DFT results

## Cd5S2Te3 (space group I-4m2, tetragonal)
DFT (LDA) results
electron band mass: 0.06 m_e

## W6B3C (space group Amm2, orthorhombic)
DFT-PBEsol results
Debye temperature from elastic wave velocities: 418.2 K

## WNbMo3 (space group R3m, rhombohedral)
DFT-r2SCAN results
electronic density of states near the Fermi level (within about 0.2 eV): 0.424 states/eV per atom
directionally averaged bare plasma frequency: 7.226 eV
basal-plane Drude plasma energy ħω_p: 7.078 eV
free-carrier plasma energy in the c direction: 7.514 eV
direction-averaged ρλ: 8.399 10⁻¹⁶ Ω m²
ab-plane ρ × λ: 8.812 10⁻¹⁶ Ω m²

## Zr4SbC2As (space group P-6m2)
PET-OMAD-S (machine-learned potential) results
incompressibility: 147 GPa

## Cs2Cd2SPo2 (space group C2/m, monoclinic), +2% [001] uniaxial strain
DFT-HSE06 results
lowest q = 0 optical phonon frequency ν_opt (minus sign if imaginary): 30.80 cm⁻¹

## Ni2GeSb (space group P-6m2)
DFT-HSE06 results
elastic modulus C33: 175.5 GPa
elastic modulus C44: 89.32 GPa
Voigt-Reuss-Hill Poisson ratio ν_VRH: 0.319
polycrystalline longitudinal elastic wave velocity v_l: 5.032 km/s
transverse wave speed c_T in a polycrystalline solid: 2.592 km/s
Debye temperature from elastic wave velocities: 347.8 K

## NaYIn2Br6 (space group R3, rhombohedral)
SevenNet-0 (machine-learned potential) results
ΔE_f: -1.47 eV atom⁻¹

## Cs2AgAs (space group Cmcm), +4.5% biaxial strain in the (001) plane
DFT-r2SCAN results
lowest q = 0 optical phonon frequency ν_opt (minus sign if imaginary): 32.93 cm⁻¹
orientationally averaged electronic relative permittivity ε_r,∞: 6.156
directionally averaged long-wavelength refractive index: 2.481

## ZnIrF6 (space group R-3)
r²SCAN+rVV10 results
magnetic moment: 0.12 Bohr magnetons per atom

## LiIn2SbTe2 (space group I-4m2)
DFT-HSE06 results
atomic volume: 33.8 Å³ per atom

## PbSi2Ge2 (space group Cm, monoclinic)
PET-MAD-S 1.6 (machine-learned potential) results
lowest q = 0 optical phonon frequency ν_opt (minus sign if imaginary): 43.18 cm⁻¹

## scheelite-type ScVO4 (space group I4_1/a, tetragonal), under biaxial strain of +1.5% in the (001) plane, other dimensions fixed
r²SCANh results
calculated lowest direct bandgap: 3.697 eV
energy relative to the unstrained structure: 6.514 meV atom⁻¹
average in-plane stress (σ_xx + σ_yy)/2 (tensile > 0): 6.459 GPa
observed: unstrained ScVO4 (I41/amd): optical gap 3.49 eV (77 K, lowest band of the luminescence excitation spectrum)

## β-PbO2 (space group P4_2/mnm, tetragonal), under biaxial strain of +1.5% in the (110) plane, other dimensions fixed
DFT-PBEsol results
energy relative to the unstrained structure: 7.257 meV atom⁻¹
average in-plane stress (σ_xx + σ_yy)/2 (tensile > 0): 5.235 GPa

## LaHfAs (space group P4/nmm, tetragonal)
SCAN results
atomic volume: 24.1 Å³ per atom

## CaAg3Ga2 (space group Cmmm, orthorhombic), under biaxial strain of +2% in the (001) plane
DFT-HSE06 results
atomic volume: 20.6 Å³ per atom

## Ag2CdGeS3Se (space group Cm, monoclinic)
BEEF-vdW results
atomic volume: 25.2 Å³ per atom

## YAuC2 (space group Amm2, orthorhombic), in the YRhC2 lattice
DFT-PBEsol results
electronic density of states near the Fermi level (within about 0.2 eV): 0.237 states/eV per atom
Fermi velocity averaged over the Fermi surface: 5.160 10⁵ m/s
directionally averaged bare plasma frequency: 3.836 eV
direction-averaged ρλ: 19.70 10⁻¹⁶ Ω m²

## Sc4HfTiIn6 (space group I4/mmm)
DFT-r2SCAN results
ΔE_f: -0.46 eV atom⁻¹

## Mn2InGa (space group P4/mmm, tetragonal)
DFT-r2SCAN results
lowest q = 0 optical phonon frequency ν_opt (minus sign if imaginary): 89.96 cm⁻¹

## Co2AlSi (space group P4/mmm, tetragonal)
PBEsol+SOC results
magnetic moment: 0.28 Bohr magnetons per atom

## La2PtSi2Ge (space group Pmm2, orthorhombic)
MGGAC results
electronic density of states near the Fermi level (within about 0.4 eV): 0.439 states/eV per atom

## La2YLuO6 (space group P21/c)
DFT-r2SCAN results
mean Y-site bond distance (CN = 6): 2.259 Å

## Mg4SSeTe2 (space group P3m1, trigonal)
revTPSS results
calculated lowest direct bandgap: 1.943 eV

## CaCu2SiSe4 (space group I-42m, tetragonal)
HLE16 results
orientationally averaged electronic relative permittivity ε_r,∞: 5.472
directionally averaged long-wavelength refractive index: 2.339

## HfFe4Pd (space group F-43m, cubic), shear strain of +4.5% between the [110] and [001] directions
DFT-HSE06 results
calculated energy gap: 0.00 eV

## K3TeF (space group Pm-3m)
DFT-r2SCAN results
ε(0): 8.0

## AlInGa2S4Se2 (space group P1), +1.6% uniaxial strain along [010]
DFT-r2SCAN results
energy relative to the unstrained structure: 0.873 meV atom⁻¹
uniaxial stress σ (positive in tension): 0.720 GPa

## MgCdHg2Te4 (space group Pm, monoclinic)
PBEsol+D3(BJ) results
electron band mass: 0.06 m_e

## BaPtCuGe2 (space group I-4m2, tetragonal)
DFT-PBEsol results
electronic density of states near the Fermi level (within about 0.2 eV): 0.577 states/eV per atom

## TiFe2Co2Au (space group Imm2, orthorhombic)
DFT-PBEsol results
remark: doubtful
electronic density of states near the Fermi level (within about 0.4 eV): 0.895 states/eV per atom
electron spin polarization in an energy window around E_F: -38.19 %
isotropic shear modulus μ (Hill approximation): 99.14 GPa
Hill-averaged Young's modulus: 254.2 GPa
maximum zone-centre phonon frequency ω_max of the modelled cell: 360.1 cm⁻¹
largest single-site spin moment (m_max): 2.130 μB

## BaTiF6 (space group Fm-3m)
DFT-HSE06 results
lowest q = 0 optical phonon frequency ν_opt (minus sign if imaginary): 14.66 cm⁻¹

## HgSc2Se4 (space group P-42m, tetragonal)
DFT-r2SCAN results
calculated energy gap: 1.34 eV